| compound | symmetry | system | functional | result | measured |
|---|---|---|---|---|---|
| AsRuV | F-43m, #216 | - | DFT-r2SCAN | calculated min. direct gap 1.417 eV | - |
| RbKP2F8 | C2 | - | HISS+SOC | calculated min. direct gap 6.987 eV | - |
| AgRbSe | P4/nmm, #129 | - | r2SCANh | calculated min. direct gap 1.498 eV | - |
| BaP<sub>3</sub> | C2/m, #12 | - | DFT-r2SCAN | calculated min. direct gap 0.946 eV | - |
| cubic magnesium peroxide | - | -1.5% biaxial strain in the (001) plane | RS-DDH | calculated min. direct gap 8.366 eV | MgO2 (Pa-3): optical gap = 4.41 eV (nanostructure, UV-Vis absorption) |
| fergusonite lanthanum niobate | - | +2% biaxial strain in the (010) plane | r2SCANh | calculated min. direct gap 5.160 eV | unstrained LaNbO4 (monoclinic fergusonite, C2/c): band gap = 4.35 eV (powder, UV-vis diffuse reflectance) |
| Al5P4As | I-4m2 | at 2 GPa | revTPSS | calculated min. direct gap 1.597 eV | - |
| HgMoO4 | C2/c | +1.2% biaxial strain in the (100) plane | DFT-HSE06 | calculated min. direct gap 3.892 eV | - |
| BeMg3Se4 | I-42m | - | evGW0@r2SCAN | calculated min. direct gap 4.597 eV | - |
| ordered Hg<sub>0.4</sub>Mg<sub>0.6</sub>S | R3m, #160 | - | GW (G0W0 from r2SCAN) | calculated min. direct gap 2.011 eV | - |
| germanium(II) oxide | Imm2, #44 | at 2 GPa | Hartree-Fock | calculated min. direct gap 8.849 eV | - |
| AlAuS<sub>2</sub> | C2, #5 | - | PBE0 | calculated min. direct gap 3.638 eV | - |
| Ruddlesden-Popper barium orthostannate | I4/mmm, #139 | - | DD-RSH-CAM | calculated min. direct gap 5.955 eV | - |
| BrCl<sub>3</sub>CsMgRb | I4mm, #107 | +3% biaxial strain in the (001) plane | DFT-HSE06 | calculated min. direct gap 5.713 eV; E<sub>strain</sub> 6.601 meV atom⁻¹; mean biaxial stress (tension positive) 1.018 GPa | - |
| Li<sub>3</sub>OPSe<sub>3</sub> | Cm, #8 | - | DFT-HSE06 | calculated min. direct gap 3.549 eV | - |
| HgZn3SeTe3 | Amm2 | - | HISS | calculated min. direct gap 1.216 eV | - |
| H<sub>6</sub>NaRuSc | F-43m, #216 | - | GW (G0W0 from r2SCAN) | calculated min. direct gap 3.819 eV | - |
| β-tellurium trioxide | - | - | GLLB-SC | calculated min. direct gap 3.118 eV | - |
| Cu<sub>2</sub>LaO<sub>2</sub>Te<sub>2</sub>Y | P4mm, #99 | - | TASK | calculated min. direct gap 2.038 eV | - |
| Pb<sub>3</sub>S<sub>2</sub>Se | Immm, #71 | - | MS1 | calculated min. direct gap 0.581 eV | - |
| AgCl<sub>6</sub>IrRb<sub>2</sub> | P-3m1, #164 | - | DFT (LDA) | calculated min. direct gap 1.843 eV | - |
| Al3PAsSb | C2221 | at 1.5 GPa | DFT-HSE06 | calculated min. direct gap 1.815 eV | - |
| selenium(IV) oxide | Aea2, #41 | - | SCAN+rVV10 | calculated min. direct gap 2.206 eV | - |
| ordered WS<sub>1.25</sub>Se<sub>0.75</sub> | P3m1, #156 | - | GFN1-xTB (tight binding) | calculated min. direct gap 0.848 eV | - |
| zinc tin phosphide | P-4m2, #115 | -1% biaxial strain in the (001) plane | DFT-HSE06 | calculated min. direct gap 1.466 eV | unstrained ZnSnP2 (chalcopyrite, I-42d): band gap = 1.45 eV |
| Ge6SSeTe4 | P3m1 | - | rSCAN | calculated min. direct gap 0.758 eV | - |
| Na4RaP2 | R-3m | -3% uniaxial strain along [1-100] | DFT-HSE06 | calculated min. direct gap 1.306 eV; E<sub>strain</sub> 4.536 meV atom⁻¹; uniaxial stress σ (positive in tension) -1.894 GPa | - |
| AgAt<sub>4</sub>In | I-4, #82 | - | DD-RSH-CAM | calculated min. direct gap 2.787 eV | - |
| hafnium triselenide | P2<sub>1</sub>/m, #11 | +0.75% uniaxial strain along [010] | r2SCAN+rVV10 | calculated min. direct gap 0.887 eV | - |
| GeSiC2 | P-6m2 | at 4.5 GPa | DD-RSH-CAM | calculated min. direct gap 2.195 eV | - |
| K2TeBr4 | I4/mmm | on the lattice of K2TeI4 | rSCAN | calculated min. direct gap 2.122 eV | - |
| ordered Sn<sub>0.25</sub>Si<sub>0.75</sub>O<sub>2</sub> | Pmmm, #47 | on the lattice of GeSi3O8 | TASK | calculated min. direct gap 6.372 eV | - |